orthorhombic ordered CdS0.6Se0.4 [Immm]
functional: MACE-MPA-0 (machine-learned potential)
atomic volume: 22.0 Å³/atom

rhombohedral Ca2AuN [R-3m]
functional: PET-OMat-S (machine-learned potential)
atomic volume: 20.7 Å³/atom
experimental value: Ca2AuN (Cmcm): volume 19.89 Å³/atom (diffraction)

rhombohedral ordered Hg0.25Zn0.75S0.75Se0.25 [R3m]
functional: Stillinger-Weber (force field)
atomic volume: 21.9 Å³/atom

SiC [I212121], at 10 GPa
functional: DFT (PBEsol)
atomic volume: 10.3 Å³/atom
experimental value: SiC (24-layer polytype, R3m) at ambient pressure: volume 10.37 Å³/atom (diffraction)

monoclinic Ba3LaO4 [C2/m]
functional: MACE-MPA-0 (machine-learned potential)
atomic volume: 21.1 Å³/atom

Ga2S3 [Imm2]
functional: DFT (r2SCAN)
atomic volume: 21.9 Å³/atom
experimental value: Ga2S3 (Cc): volume 21.34 Å³/atom (294 K, diffraction)

TiAuAl [F-43m]
functional: DFT (LDA)
atomic volume: 17.9 Å³/atom

tetragonal PbGeP2 [I-42d]
functional: DFT (r2SCAN)
atomic volume: 24.0 Å³/atom

trigonal HfMoS2Te2 [P-3m1]
functional: rVV10
atomic volume: 25.0 Å³/atom

monoclinic Hg3BiClI2 [Pm]
functional: DFT (LDA)
atomic volume: 33.3 Å³/atom

orthorhombic Cu2GeSTe2 [Imm2], +1.5% strain applied along the [001] axis
functional: PET-OMat-S (machine-learned potential)
atomic volume: 24.5 Å³/atom

rhombohedral Ca2RuZn3 [R-3m]
functional: PET-OMAD-S (machine-learned potential)
atomic volume: 18.1 Å³/atom

tetragonal LuScTa2O8 [I-4m2]
functional: DFT (r2SCAN)
atomic volume: 13.5 Å³/atom

orthorhombic B5PAs2Sb2 [Imm2]
functional: HSE12s
atomic volume: 14.7 Å³/atom

tetragonal MgCaGe2P4 [I-4]
functional: optPBE-vdW
atomic volume: 23.7 Å³/atom

ZnTa2O6 [P42/mnm], -1.5% uniaxial strain along [001]
functional: DFT (r2SCAN)
atomic volume: 11.4 Å³/atom
experimental value: unstrained ZnTa2O6 (Pbcn): volume 11.32 Å³/atom (diffraction)

Be2Zn3Se3TeS [Cm]
functional: hybrid DFT (HSE06)
atomic volume: 21.0 Å³/atom

CuPt-ordered Ga0.5Al0.5As
functional: vdW-DF-cx
atomic volume: 24.0 Å³/atom

orthorhombic ordered Ga0.8Al0.2P0.8Sb0.2 [Imm2]
functional: hybrid DFT (HSE06)
atomic volume: 21.9 Å³/atom

cubic MgScCu2 [Fm-3m]
functional: DFT (LDA)
atomic volume: 15.0 Å³/atom

tetragonal TaCu2Al [P4/mmm]
functional: DFT (LDA)
atomic volume: 13.2 Å³/atom

2H-WS2 [P63/mmc], +0.75% uniaxial strain along [11-20]
functional: PET-OMat-S+D3(BJ) (machine-learned potential)
atomic volume: 17.7 Å³/atom
experimental value: unstrained WS2 (P63/mmc): volume 17.68 Å³/atom (diffraction)

triclinic ordered Ba2Sn0.5Ge0.5Se0.5S3.5 [P1]
functional: MACE-MPA-0+D3(BJ) (machine-learned potential)
atomic volume: 28.6 Å³/atom

orthorhombic Ba2Cd2Au4LiZn [C222]
functional: PET-MAD-S 1.6 (machine-learned potential)
atomic volume: 24.6 Å³/atom

tetragonal ScNiGa5 [P4/mmm]
functional: MS2
atomic volume: 15.9 Å³/atom

tetragonal ZrAlN2 [I4_1/amd]
functional: DFT (r2SCAN)
atomic volume: 10.5 Å³/atom

TiAu2In [Fm-3m]
functional: PET-OMAD-S (machine-learned potential)
atomic volume: 17.6 Å³/atom
experimental value: volume 17.38 Å³/atom (diffraction)

orthorhombic CsRbSbF5 [Amm2]
functional: optB88-vdW
atomic volume: 20.4 Å³/atom

Cd4SSe3 [Pmn21], at 3 GPa
functional: PET-OMAD-S (machine-learned potential)
atomic volume: 25.9 Å³/atom

trigonal LaHfPt2Ge2 [P-3m1]
functional: MS-B86bl
atomic volume: 19.8 Å³/atom

tetragonal Ta4CoSi [I422]
functional: DFT (PBEsol)
atomic volume: 15.5 Å³/atom

triclinic Sc3In3Sn2GeAl3 [P-1]
functional: DFT (r2SCAN)
atomic volume: 20.6 Å³/atom